Formula & Space group & Method & Aggregate shear-wave velocity V_S [km/s] & Debye temperature from elastic wave velocities [K] & experiment \\
\hline
Ge4Sn2S4TeSe & Cm, no. 8 & DFT-PBEsol & 2.264 & 265.7 & - \\
BaSr2CdTe4 & P2/m, no. 10 & DFT-PBEsol & 1.700 & 172.1 & - \\
magnesium sulfate & Pmn2_1, no. 31 & DFT-r2SCAN & 4.066 & 612.0 & - \\
Ba2SrSnO & P4/mmm & DFT-PBEsol & 2.321 & 246.6 & - \\
GaIn4BAs6 & Cm, no. 8 & PET-OMat-S+D3(BJ) (machine-learned potential) & 2.232 & 254.7 & - \\
Y6AlGaN2 & Fm-3m, no. 225 & optB86b-vdW & 3.667 & 435.8 & - \\
α-quartz silica & P3_221, no. 154 & DFT-PBEsol & 3.917 & 540.6 & transverse speed of sound = 4.09 km/s (295 K, Voigt-Reuss-Hill average of measured elastic constants), Debye temperature = 586 K (quartz, single crystal) \\
Cr2CSn & P6_3/mmc, no. 194 & DFT-PBEsol & 2.935 & 421.6 & - \\
AgAu2TlTiS4 & P-42m, no. 111 & DFT-PBEsol & 1.156 & 135.1 & - \\
LaAuS2 & Pmma, no. 51 & DFT-HSE06 & 1.975 & 223.0 & - \\
Cs4CdHgBr2 & Amm2, no. 38 & PET-MAD-S 1.6 (machine-learned potential) & 1.106 & 98.46 & - \\
AlRhF6 & R-3, no. 148 & DFT (LDA) & 3.204 & 480.6 & - \\
Sc2Fe3Ir & R-3m & DFT-PBEsol & 2.823 & 387.9 & - \\
Zr3Se2S & R32, no. 155 & DFT-PBEsol & 3.505 & 436.2 & - \\
HfZrPt2Ga4 & Amm2, no. 38 & MACE-MPA-0 (machine-learned potential) & 2.205 & 286.8 & - \\
BaSr2CaO4 & Cmmm, no. 65 & MACE-MPA-0 (machine-learned potential) & 3.240 & 410.8 & - \\
Cu2AlInSe4 & I-4, no. 82 & PET-OMAD-S (machine-learned potential) & 2.060 & 243.4 & - \\
Fe2Al3Ga & C2 & DFT-PBEsol & 3.944 & 561.6 & - \\
HfTiNi2W2 & Imm2, no. 44 & HSE12s & 2.357 & 317.4 & - \\
HgZn3SeTeS2 & Pmm2 & PET-OMat-S (machine-learned potential) & 1.970 & 225.3 & - \\
Ra4Sr2Se3S3 & C2, no. 5 & PET-MAD-S 1.6+D3(BJ) (machine-learned potential) & 1.996 & 203.9 & - \\
Hf5Sc3In & Fmm2, no. 42 & MACE-MPA-0 (machine-learned potential) & 2.131 & 250.3 & - \\
Cs3Tl2InO6 & C2/m, no. 12 & DFT-PBEsol & 2.001 & 257.2 & - \\
BeCd3HgTe5 & P1 & PET-OMat-S (machine-learned potential) & 1.669 & 173.0 & - \\
NaMgVO4 & Cmcm, no. 63 & DFT-PBEsol & 3.741 & 544.5 & - \\
AuAg2 & Immm, no. 71 & DFT-PBEsol & 1.609 & 211.6 & - \\
GeSi5 & Cmc2_1, no. 36 & DFT-PBEsol & 4.120 & 486.5 & - \\
Hf2TiO6 & C2/m, no. 12 & DFT-PBEsol & 2.917 & 409.2 & - \\
barium gallate & Ama2, no. 40 & DFT-PBEsol & 2.454 & 327.8 & - \\
MgRuGa & Pmmm, no. 47 & DFT-HSE06 & 3.061 & 388.0 & - \\
AuGeAs2 & C2/m & DFT-HSE06 & 2.099 & 255.7 & - \\
SiGeO4 & C222_1, no. 20 & PET-OMAD-S (machine-learned potential) & 3.030 & 399.1 & - \\